Simulation summary

We ran PBE+D3(BJ) on the Bi_Hf defect in ordered Hf0.5Zr0.5S2 [C2/m] (1/6 substitution) and found that its calculated maximum gap around the Fermi energy is 0.827 eV and its calculated occupied-unoccupied gap is 0.000 eV. When Fe2O3 (0001) [R-3c] (8.9-Å-thick slab) is calculated with GGA-PBEsol, the magnetic moment per atom is 1.20 μB per atom. When NiAl3 (11-20) [R-3m] (5.7-Å-thick slab) is calculated with GGA-PBEsol, the density of states within about 0.2 eV of the Fermi energy is 0.530 states/eV per atom. In the lab, BaO (Fm-3m) shows a shear modulus of 35.55 GPa (rock salt, single crystal, 298 K, Hill average from single-crystal constants, ultrasonic pulse), a C11 of 126.1 GPa (experimental value quoted from Madelung's handbook), a C12 of 50 GPa, a C44 of 34 GPa (NaCl structure) and a Poisson's ratio of 0.287 (rock salt, 296 K, adiabatic, Hill average of single-crystal constants, ultrasonic pulse). When rock-salt BaO is calculated with GGA-PBE, the VRH shear modulus G is 35.25 GPa, the aggregate Young's modulus Y (VRH) is 90.40 GPa, the elastic stiffness constant C11 is 115.5 GPa, the elastic stiffness constant C12 is 46.04 GPa, the elastic stiffness constant C44 is 35.59 GPa and the Poisson's ratio (Voigt–Reuss–Hill average) is 0.282. We ran GGA-PBEsol on MnP-type IrSi (1 0 0) (8.4-Å-thick slab) (remark: doubtful: it includes the strain energy of another functional's geometry) and found that its surface energy σ is 2.84 J m-2. When TaWS2Se2 [P-6m2] is calculated with PBE+D3(BJ) (remark: doubtful), the density of states within about 0.4 eV of the Fermi energy is 0.387 states/eV per atom. We ran GGA-PBE on the Be_Li defect in ordered Na0.5Li0.5C [Imm2] (1/8 substitution) and found that its a is 4.176 angstrom, its length of lattice vector b is 4.976 angstrom, its c-axis lattice parameter is 6.087 angstrom, its average nearest-neighbor distance at the 2-coordinate dopant site is 1.673 angstrom and its lattice volume change on a per-atom basis is 2.031 %. When a slab model of the (0001) surface of W2Mo5 (slab thickness ca. 13 Å, Miller indices {111} referred to the underlying cubic lattice) is calculated with GGA-PBE, the density of states within about 0.2 eV of the Fermi energy is 0.791 states/eV per atom.